First-principles data

When orthorhombic Lu-Co-Al compound LuCoAl (Pnma) is calculated with r²SCAN, the largest atomic moment is 0.78 μB, the magnetisation is 0.00 T, the size of the spin polarisation at Fermi level is 0.00 % and the lead of parallel spins over the best other order is -14 meV per magnetic atom.

We ran r²SCAN on the (010) surface of BiSbO4 (Pnna) (remark: may be polar) and found that its surface energy is 1.6 J/m².

We ran r²SCAN+U on monoclinic WTeO6 (P2/c) and found that its density is 6.98 g/cm³ and its energy above competing phases is 12 meV/atom.

When tetragonal copper zinc aluminum sulfide CuZn2AlS4 (I-42m) is calculated with r²SCAN, the density is 3.83 g/cm³, the energy above competing phases is 1 meV/atom and the cohesive energy is 3.76 eV/atom.

We ran r²SCAN on rhombohedral ordered In0.5Ga0.5N(01-18) (R3m) and found that its surface energy is 1.6 J/m².

When rhombohedral Hf2GeSeS4 (R3m) is calculated with r²SCAN, the density is 5.37 g/cm³, the energy above competing phases is 17 meV/atom and the cohesive energy is 5.28 eV/atom.

We ran HSE06 on SrSn2O3 (Pcca) and found that its calculated least direct gap is 2.99 eV.

We ran r²SCAN on the (001) surface of Cs2Ti2O5 (C2/m) and found that its ionization energy is 4.7 eV.

When orthorhombic lithium yttrium germanide Li2Y2Ge3 (Cmcm) is calculated with r²SCAN, the volume is 19 Å³ per atom.

We ran r²SCAN on orthorhombic Zr-Pt compound ZrPt(1 1 0) (Cmcm) and found that its work function is 4.3 eV.

We ran r²SCAN on hexagonal zinc molybdenum nitride ZnMoN2 (P6_3mc) and found that its shear modulus is 125 GPa and its Young's modulus is 323 GPa.

When rhombohedral zinc bromide ZnBr2 (R-3m) is calculated with r²SCAN+rVV10, the volume is 25 Å³ per atom. Experiment gives ZnBr2 (I41/acd) a volume of 29.42 Å³/atom (diffraction).

We ran r²SCAN on orthorhombic cobalt nickel silicide Co2NiSi (Cmcm) and found that its density is 7.99 g/cm³, its energy above competing phases is 68 meV/atom, its cohesive energy is 4.94 eV/atom and its states at Fermi level is 0.68 per eV per atom.

We ran r²SCAN on monoclinic W-Ni-Pt compound WNiPt (C2/c) and found that its bulk modulus is 293 GPa.

When monoclinic gadolinium titanium niobium oxide GdTiNbO6 (P2_1/c) is calculated with r²SCAN, the density is 6.07 g/cm³, the energy above competing phases is 7 meV/atom and the cohesive energy is 6.95 eV/atom.

We ran r²SCAN on trigonal Ba-Au-Pb compound Ba2Au7Pb12 (P-3) and found that its magnetic moment is 0.0 μB per atom.

When tetragonal cesium tantalum phosphide Cs3TaP8 (I4/mcm) is calculated with vdW-DF-cx, the formation energy is -0.4 eV per atom.

We ran r²SCAN on orthorhombic La2NdCuAl2O9 (Imma) (remark: 4f moments left out) and found that its magnetic moment is 0.0 μB per atom.

When rhombohedral Rh2Si3Te3 (R-3) is calculated with r²SCAN+rVV10, the density is 6.54 g/cm³, the energy above competing phases is 42 meV/atom and the cohesive energy is 4.62 eV/atom.

When monoclinic Ca7Ga16SiSe16S16 (P2) is calculated with r²SCANh, the magnetic moment is 0.0 μB per atom.

When β-CdP2 (P4_32_12) is calculated with an optimally tuned hybrid (PBE-based), the tuned share of exact exchange at short range is 21.4 % and the spread of the Wannier function that it's tuned on is 2.17 Å².

We ran r²SCAN on Ag2Al3C (P-3m1) and found that its magnetic moment is 0.0 μB per atom.

When trigonal lead gallium fluoride PbGaF7 (P3_121) is calculated with r²SCAN, the bulk modulus is 27 GPa.

When orthorhombic K-Mg-Sn compound K2MgSn (Cmcm) is calculated with r²SCAN, the density is 2.46 g/cm³, the energy above competing phases is 8 meV/atom and the cohesive energy is 1.90 eV/atom.

When cubic KPO3 (P2_13) is calculated with BEEF-vdW, the density is 2.17 g/cm³ and the energy above competing phases is 24 meV/atom. Measurements on KPO3 (phase not stated) find a density of 2.45 g/cm³ (293 K).

When triclinic EuAg7ZnIn7Te12Se4 (P1) is calculated with r²SCAN+rVV10, the density is 5.94 g/cm³, the energy above competing phases is 57 meV/atom and the cohesive energy is 3.13 eV/atom.

We ran r²SCAN on tetragonal Ir-Be-Zn-Ga compound Ir6BeZnGa4(1 1 3) (P4mm) and found that its surface energy is 1.9 J/m².

When tetragonal Sc-Ni compound ScNi3(2 0 1) (P-4m2) is calculated with r²SCAN, the surface energy is 2.2 J/m².

When orthorhombic BaGeO3 (Cmcm) is calculated with r²SCAN, the magnetic moment is 0.0 μB per atom.

We ran r²SCAN+rVV10 on the (101) surface of TaIr2AlSb2 (I-42d) and found that its surface energy is 1.8 J/m².

When CuW6N9 (P-62m) is calculated with r²SCAN, the magnetic moment is 0.0 μB per atom.

When monoclinic ordered Ta1.25Nb0.75O5 (C2/m) is calculated with r²SCAN, the formation energy is -3.0 eV per atom.